Computed values

triclinic Ta2Sn3Se10 (P-1) by r2SCAN+D3(BJ) → lattice parameter along the a axis 3.685 angstrom, lattice constant b 7.236 angstrom, unit-cell edge length c 14.41 angstrom
tetragonal Ca5GaGe2 (I4/mcm), In_{Ge}, 1 in 8 by r²SCAN → lattice parameter along the a axis 7.816 angstrom, unit-cell edge length c 14.96 angstrom, mean nearest-neighbor distance dNN of the dopant site 2.646 angstrom, ΔV_atom/V_atom 1.587 %
cadmium silicon phosphide chalcopyrite, Sn_{Cd}, 1 in 8 by r²SCAN → lattice parameter along the a axis 5.763 angstrom, unit-cell edge length c 10.35 angstrom, average distance from the dopant site to its 4 nearest neighbors 2.686 angstrom, ΔV_atom/V_atom 1.130 %
rhombohedral Te4O9 (R-3), Pb_{Te} (6-fold site), 1 in 8 by r2SCAN+D3(BJ) → lattice parameter along the a axis 9.445 angstrom, unit-cell edge length c 14.41 angstrom, average distance from the dopant site to its 6 nearest neighbors 2.167 angstrom, ΔV_atom/V_atom 2.243 %
monoclinic Hg2Zn4STe5 (Cm) by r²SCAN → lattice parameter along the a axis 18.97 angstrom, lattice constant b 4.355 angstrom, unit-cell edge length c 8.705 angstrom
RbGeFBr2 (P21/m) by HSE06 → lattice parameter along the a axis 5.695 angstrom, lattice constant b 8.165 angstrom, unit-cell edge length c 8.205 angstrom
YSc2In3N6 (Pmmm), As substituting for N (next to 4 In and 2 Sc), 1 in 24 by r²SCAN → lattice parameter along the a axis 3.307 angstrom, lattice constant b 4.753 angstrom, unit-cell edge length c 9.924 angstrom, average distance from the dopant site to its 6 nearest neighbors 2.545 angstrom, ΔV_atom/V_atom 3.273 %
BeCdO2 (I-42d), N substituting for O, 12.5% N by HSE06 → lattice parameter along the a axis 4.613 angstrom, unit-cell edge length c 7.918 angstrom, average distance from the dopant site to its 2 nearest neighbors 1.722 angstrom, ΔV_atom/V_atom 1.642 %
LiNbO3-type lithium tantalate, Se_{Li}, 1 in 8 by r²SCAN → lattice parameter along the a axis 5.240 angstrom, average distance from the dopant site to its 6 nearest neighbors 2.524 angstrom, ΔV_atom/V_atom 3.295 %
rhombohedral Co3NiAl3 (R3m) by PBEsol → lattice parameter along the a axis 2.638 angstrom, unit-cell edge length c 41.79 angstrom
TaPt3S4Se4 (P3m1), Br substituting for S (site 4 of 4), 1 in 12 by r2SCAN+D3(BJ) → lattice parameter along the a axis 3.601 angstrom, unit-cell edge length c 22.02 angstrom, average distance from the dopant site to its 3 nearest neighbors 2.840 angstrom, ΔV_atom/V_atom 0.906 %
orthorhombic La2Ni4GeP3 (Cmm2), As_{P} (site 3 of 3), 1 in 9 by r²SCAN → lattice parameter along the a axis 5.727 angstrom, lattice constant b 5.735 angstrom, unit-cell edge length c 9.777 angstrom, average distance from the dopant site to its 5 nearest neighbors 2.473 angstrom, ΔV_atom/V_atom 0.831 %
monoclinic Al2BP3 (Cm) by r²SCAN → lattice parameter along the a axis 18.91 angstrom, lattice constant b 3.621 angstrom, unit-cell edge length c 6.410 angstrom
monoclinic ThBrCl (P2_1/m), S_{Br}, 1 in 8 by r2SCAN+D3(BJ) → lattice parameter along the a axis 6.350 angstrom, lattice constant b 3.709 angstrom, unit-cell edge length c 7.249 angstrom, average distance from the dopant site to its 3 nearest neighbors 2.738 angstrom, ΔV_atom/V_atom 1.613 %
cubic LaYRhCu (F-43m) by r²SCAN → lattice parameter along the a axis 7.058 angstrom, density 7.448 g/cc, mean NN distance 3.056 angstrom, minimum nearest-neighbour distance 3.056 angstrom
Na2H4AlO4Cl (P4/nmm) by r²SCAN → lattice parameter along the a axis 7.509 angstrom, unit-cell edge length c 4.999 angstrom; vs measured: a = 7.541, c = 5.059 Å (single crystal, single-crystal X-ray diffraction)